First-principles data

Rb<sub>2</sub>CdTiO<sub>4</sub> (I-4); GGA-PBEsol; formation energy: -2.1 eV per atom
YRh2P2 (P4/nmm); SevenNet-l3i5 (machine-learned potential); formation energy: -1.1 eV per atom
Ti<sub>2</sub>Ag (I4/mmm); RPA@PBEsol (remark: doubtful: it includes the strain energy of another functional's geometry); formation energy: -0.1 eV per atom [experiment: formation enthalpy = -6.901 kJ/mol (powder, direct synthesis calorimetry)]
TiRhCo<sub>2</sub> (P4/mmm); SevenNet-l3i5 (machine-learned potential); formation energy: -0.4 eV per atom
Ti2Ge2Te7 (C2/m); r²SCAN (remark: doubtful: it includes the strain energy of another functional's geometry); formation energy: -0.3 eV per atom
LiTaS3 (Pnma); r²SCAN (remark: doubtful: it includes the strain energy of another functional's geometry); formation energy: -1.1 eV per atom
AgAlSiTe4 (I-4); HSE; formation energy: -0.3 eV per atom
Cr<sub>3</sub>AlB<sub>4</sub> (Pmmm); LDA (remark: doubtful: it includes the strain energy of another functional's geometry); formation energy: -0.5 eV per atom
Sc<sub>6</sub>FeAl<sub>2</sub> (P-62m); MACE-MPA-0 (machine-learned potential); formation energy: -0.3 eV per atom
CsFe<sub>2</sub>P<sub>2</sub> (I4/mmm); PET-OMat-S (machine-learned potential); formation energy: -0.5 eV per atom
Ni<sub>5</sub>Pd (P4/mmm), ferromagnetic; HSE (remark: doubtful: it includes the strain energy of another functional's geometry); formation energy: 0.0 eV per atom
B<sub>2</sub>PN (Amm2); r²SCAN+rVV10; formation energy: -0.3 eV per atom